Simulation summary

## ScNi3 (space group Pm-3m), fixed ScPd3 cell
DFT (PBEsol) results
elastic Debye temperature θD: 332.8 K

## Mg2Zn2S3Se (space group P3m1), biaxially strained by +1.6% in the (0001) plane, cell otherwise fixed
DFT (PBEsol) results
mean nearest-neighbor separation: 2.413 Å
smallest first-neighbour distance of sulfur: 2.337 Å
largest S–ligand distance in the first coordination shell: 2.477 Å

## WReO6 (space group P4/mmm), +2% uniaxial strain parallel to [001]
DFT (PBEsol) results
lattice parameter a: 5.350 Å
unit cell dimension c: 3.861 Å
density: 7.004 g/cm^3
mean nearest-neighbor separation: 1.893 Å
smallest first-neighbour distance of oxygen: 1.876 Å
largest O–ligand distance in the first coordination shell: 1.930 Å

## Co2NiCu (space group Cm)
DFT-LDA results
DOS within ~0.2 eV of EF: 1.188 states/eV per atom
average band velocity magnitude at EF: 2.143 10⁵ m/s
spin polarisation near the Fermi level: -67.08 %
maximum site-projected spin moment: 1.451 Bohr magnetons

## delafossite CuAlO2 (space group R-3m)
PW91 results
atomic volume: 10 Å³ per atom
experimental value: volume = 10.04 Å³/atom (diffraction)

## magnesium metastannate (MgSnO3) (space group Cm)
DFT (PBE) results
formation enthalpy: -1.9 eV per atom

## Ag2BiGaO4 (space group P-3m1)
HSE06@PBE results
calculated smallest valence-to-conduction band gap at the same k-point: 2.642 eV

## WSiC2 (space group P3m1)
PET-MAD-S 1.6 (machine-learned potential) results
atomic volume: 11 Å³ per atom

## rock-salt lanthanum monosulfide (space group Fm-3m), at 1.5 GPa
rSCAN results
DOS within ~0.2 eV of EF: 0.535 states/eV per atom
average band velocity magnitude at EF: 7.463 10⁵ m/s

## ordered Sn0.25Si0.75O2 (space group C2/m), sheared by +3% between the [100] and [010] axes
DFT (PBE) results
hole eff. mass (directional harmonic avg.): 1.378 m_0
total energy per atom referenced to zero strain: 4.277 meV/atom
shear component of the stress tensor: 5.029 GPa

## ordered InP0.5Sb0.5 (space group P-4m2)
vdW-DF-cx results
Voigt–Reuss–Hill shear modulus: 23.14 GPa
Young's modulus E in the Hill approximation: 60.17 GPa
elastic stiffness coefficient c11: 87.06 GPa
elastic stiffness coefficient c12: 24.25 GPa
elastic stiffness coefficient c13: 39.52 GPa
elastic stiffness coefficient c33: 71.42 GPa

## Zr4C3Si (space group P63/mmc)
PET-MAD-S 1.6 (machine-learned potential) results
atomic volume: 15 Å³ per atom

## ordered Zr0.25Ti0.75O2 (space group P-4m2), at 8 GPa
DFT (PBE) results
remark: doubtful
hole eff. mass (directional harmonic avg.): 1.778 m_0

## SrAl2HfO6 (space group Imm2), +0.8% (001) biaxial strain
DFT (PBE) results
hole eff. mass (directional harmonic avg.): 1.211 m_0
total energy per atom referenced to zero strain: 1.069 meV/atom
mean biaxial stress (tension positive): 2.293 GPa

## Sn4S2TeSe (space group Pm)
DFT-LDA results
formation enthalpy: -0.4 eV per atom

## HfSn2SiO8 (space group Pm)
MACE-MPA-0 (machine-learned potential) results
lowest q = 0 optical phonon frequency ν_opt (minus sign if imaginary): -146.9 1/cm

## S2SiO6 (space group P21/c), fixed Se2SiO6 cell
HSE06@PBE results
calculated smallest valence-to-conduction band gap at the same k-point: 6.869 eV

## ordered Ga0.5Al0.5Bi (space group P-4m2)
PBE0 results
calculated smallest valence-to-conduction band gap at the same k-point: 0.665 eV

## orthorhombic sodium tantalate (space group Pnma), at 4 GPa
HSE06@PBE results
calculated smallest valence-to-conduction band gap at the same k-point: 4.676 eV
experimental value: NaTaO3 (perovskite, Pnma) at ambient pressure: band gap = 4.0 eV (approximate)

## CaTiO3 (space group Pm-3m), on the lattice of CaZrO3
r2SCAN meta-GGA results
remark: doubtful
hole eff. mass (directional harmonic avg.): 1.339 m_0

## nickel oxide (NiO), sheet, +2% in-plane biaxial strain
DFT-LDA results
DOS within ~0.2 eV of EF: 0.954 states/eV per atom
spin polarisation near the Fermi level: -49.85 %
maximum site-projected spin moment: 0.860 Bohr magnetons

## CdMnTe2 (space group Pmmm)
LAK results
calculated electronic band gap: 0.0 eV
experimental value: CdMnTe2 (alloy, F-43m): band gap = 2.2 eV (293 K, optical absorption edge)

## HfGe3Si2N8 (space group Pm)
MACE-MPA-0 (machine-learned potential) results
formation enthalpy: -0.6 eV per atom

## Pt3S2Se4 (space group Cm)
DFT-LDA results
smallest first-neighbour distance of sulfur: 2.393 Å
largest S–ligand distance in the first coordination shell: 2.408 Å

## Co2WMoO8 (space group P2), -2.4% uniaxial strain parallel to [100]
PET-OMat-S (machine-learned potential) results
total energy per atom referenced to zero strain: 2.828 meV/atom
uniaxial stress (tension positive): -3.332 GPa

## Nb3MoS8 (space group Cm), -2.4% biaxial strain in the (100) plane
PBE+D3(BJ) results
atomic volume: 17 Å³ per atom

## ordered Mg0.5Zn0.5Te (space group P3m1)
PBE+D3(BJ) results
atomic volume: 30 Å³ per atom

## TiCoIrAl (space group Pmmm), -1% (010) biaxial strain
SevenNet-l3i5 (machine-learned potential) results
atomic volume: 13 Å³ per atom

## Sr2CuCrF9 (space group P21)
PBE+U results
maximum site-projected spin moment: 2.900 Bohr magnetons

## RuCo3Si4 (space group R3), biaxially strained by +3% in the (0001) plane, cell otherwise fixed
DFT (PBE) results
mean nearest-neighbor separation: 2.340 Å
smallest first-neighbour distance of cobalt: 2.316 Å
largest Co–ligand distance in the first coordination shell: 2.866 Å

## Tl2SrPbI6 (space group C2/m), biaxially strained by -4.5% in the (001) plane, cell otherwise fixed
DFT (PBEsol) results
remark: doubtful
hole eff. mass (directional harmonic avg.): 0.446 m_0

## ordered WSe1.75Te0.25 (space group P3m1)
PBE+D3(BJ) results
calculated smallest valence-to-conduction band gap at the same k-point: 1.192 eV